Simulation summary

With HSE06 hybrid DFT, we obtain for Ca2ScBiO6 (space group R-3) a density of 5.426 g/cm³, a mean distance to the nearest neighbour of 2.128 Å, a lattice constant a of 5.693 Å, a lattice constant c of 14.06 Å and a mean distance from the Ca site to its 6 nearest neighbours of 2.476 Å.
Calculations on In<sub>4</sub>CSeS (space group Imma) with DFT (PBEsol) yield a density of 5.923 g/cm³, a mean distance to the nearest neighbour of 2.478 Å, a lattice constant a of 7.483 Å, a lattice constant b of 12.34 Å, a lattice constant c of 7.071 Å and a mean distance from the In site to its first shell of neighbours of 2.717 Å.
With HSE06 hybrid DFT, we obtain for thallium hexafluoroantimonate (TlSbF<sub>6</sub>) (space group R-3) a density of 5.142 g/cm³, a mean distance to the nearest neighbour of 2.040 Å, a lattice constant a of 7.821 Å, a lattice constant c of 8.049 Å and a shortest distance from Tl to another atom of 3.031 Å. As measured, it has a = 7.67 Å (powder X-ray diffraction).
Calculations on LuBi<sub>3</sub>Mo<sub>4</sub>N<sub>12</sub> (space group C2) with HSE06 hybrid DFT yield a density of 7.207 g/cm³, a mean distance to the nearest neighbour of 1.909 Å, a lattice constant a of 10.85 Å, a lattice constant b of 9.816 Å, a lattice constant c of 6.160 Å and a β of the conventional cell of 108.1 °.
Calculations on LiScPb<sub>2</sub>O<sub>6</sub> (space group P-31m) with r2SCAN meta-GGA yield a density of 7.347 g/cm³, a mean distance to the nearest neighbour of 2.087 Å, a lattice constant a of 5.422 Å, a lattice constant c of 4.992 Å and a mean distance from the Sc site to its 6 nearest neighbours of 2.157 Å.
With r2SCAN meta-GGA, we obtain for NbPt<sub>3</sub> (space group Pm-3m) (-1.5% uniaxial strain along [001]) a density of 18.01 g/cm³, a mean distance to the nearest neighbour of 2.797 Å, a shortest distance from Nb to its first shell of neighbours of 2.797 Å, a longest distance from Nb to its first shell of neighbours of 2.826 Å and a mean transverse strain of 0.588 %.
With r2SCAN meta-GGA, we obtain for PtAuPb<sub>2</sub> (space group P-3m1) (remark: doubtful) a density of 13.92 g/cm³.
Calculations on VMo<sub>2</sub> (space group P-3m1) with r2SCAN meta-GGA yield a density of 9.050 g/cm³, a mean distance to the nearest neighbour of 2.672 Å, a lattice constant a of 4.361 Å, a lattice constant c of 2.705 Å and a shortest distance from Mo to another atom of 2.668 Å.
With HSE06 hybrid DFT, we obtain for FrKNaBi (space group P-3m1) a density of 4.459 g/cm³, a mean distance to the nearest neighbour of 3.607 Å, a lattice constant a of 5.789 Å, a lattice constant c of 12.68 Å and a mean distance from the Bi site to its 10 nearest neighbours of 3.720 Å.
With r2SCAN meta-GGA, we obtain for Pt<sub>2</sub>PbGa<sub>2</sub> (space group P6<sub>3</sub>/mmc) a density of 12.61 g/cm³, a mean distance to the nearest neighbour of 2.602 Å, a lattice constant a of 4.106 Å, a lattice constant c of 13.29 Å and a mean distance from the Ga site to its 4 nearest neighbours of 2.550 Å.
Calculations on Cr<sub>3</sub>Te<sub>4</sub> (space group C2/m) with DFT (PBEsol) yield a density of 6.865 g/cm³, a mean distance to the nearest neighbour of 2.697 Å, a lattice constant a of 13.68 Å, a lattice constant b of 3.920 Å, a lattice constant c of 6.837 Å and a β of the conventional cell of 118.5 °. When it is measured, a = 14.02, b = 3.94, c = 6.87 Å (monoclinic, powder XRD, on the paper's own axes).
Calculations on ScTiMn<sub>2</sub> (space group P4/mmm) with DFT (PBEsol) yield a density of 5.878 g/cm³, a mean distance to the nearest neighbour of 2.597 Å, a lattice constant a of 3.038 Å, a lattice constant c of 6.205 Å and a mean distance from the Mn site to its 13 nearest neighbours of 2.777 Å.
Calculations on SrAu2ZnSn (space group F222) (F222 order) with r2SCAN meta-GGA yield a density of 9.511 g/cm³, a mean distance to the nearest neighbour of 2.797 Å, a lattice constant a of 6.255 Å, a lattice constant b of 11.80 Å and a lattice constant c of 18.89 Å.
With r2SCAN meta-GGA, we obtain for VNb2Si2C5 (space group P3m1) a density of 4.850 g/cm³, a mean distance to the nearest neighbour of 1.955 Å, a lattice constant a of 3.211 Å, a lattice constant c of 13.53 Å and a mean distance from the V site to its 4 nearest neighbours of 1.949 Å.
Calculations on Pd<sub>8</sub>Cd (space group I4/mmm) with r2SCAN meta-GGA yield a density of 11.55 g/cm³, a mean distance to the nearest neighbour of 2.772 Å, a lattice constant a of 8.400 Å, a lattice constant c of 3.928 Å and a mean distance from the Cd site to its 12 nearest neighbours of 2.806 Å.
With DFT (PBEsol), we obtain for KReF<sub>6</sub> (space group Fm-3m) (+1% uniaxial strain along [110]) a density of 3.072 g/cm³, a mean distance to the nearest neighbour of 1.981 Å, a shortest distance from F to its first shell of neighbours of 1.890 Å, a longest distance from F to its first shell of neighbours of 1.890 Å and a mean transverse strain of -0.450 %.